ZnY8Se4S3 (R-3m) was studied in r2SCAN, where its shear modulus equals 45.4 GPa, its E equals 115 GPa, its Poisson ratio (ν) equals 0.26, its mass per unit volume equals 5.35 g/cm³, its bulk modulus −V(∂P/∂V) equals 80.4 GPa and its universal elastic anisotropy index equals 1.2. GePO3F (P21/c) was studied in r2SCAN+rVV10, where its average partial charge on germanium by Bader partitioning equals 1.46 e, its average partial charge on phosphorus by Bader partitioning equals 3.91 e, its average partial charge on oxygen by Bader partitioning equals -1.51 e and its average partial charge on fluorine by Bader partitioning equals -0.84 e. CuCo8Y3 (R3m) was studied in r2SCAN, where its magnetic moment per atom equals 0.84 μB per atom. Within HSE06, germanium(IV) oxide (Fddd) is found to have a calculated Eg^dir of 5.36 eV and a calculated Eg^SOC of 5.36 eV. Measurements on GeO2 (rutile, P42/mnm) find a band gap of 4.68 eV and a band gap of 4.68 eV (10 K, optical absorption). C2H2CdIN3S (Pbcn) was studied in r2SCAN+rVV10, where its energy above the convex hull equals 180 meV atom⁻¹, its E_coh equals 4.19 eV/atom, its mass per unit volume equals 3.46 g/cm³ and its formation energy with SOC equals -0.150 eV/atom. Within r2SCAN+rVV10, SnBa2Se2S2 (P21/m) is found to have an elastic stiffness constant C11 of 56.5 GPa, an elastic stiffness constant C12 of 17.3 GPa, an elastic stiffness constant C13 of 25.2 GPa, an elastic stiffness constant C22 of 59.2 GPa, an elastic stiffness constant C23 of 15.5 GPa and an elastic stiffness constant C33 of 63.2 GPa. Within HSE06, CrAsTe (Pca21) is found to have a calculated band gap of 1.04 eV. IrRhNiCr (Pmm2) was studied in r2SCAN, where its unscreened Drude plasma energy equals 5.98 eV, its lowest of the three principal unscreened plasma energies equals 5.51 eV, its lowest bulk plasmon energy equals 23.54 eV, its plasmonic figure of merit −ε′/ε″ at 633 nm equals 0.27, its percentage of solar radiation absorbed by an opaque slab equals 29 % and its light transmittance τv of a 10 nm layer equals 12 %.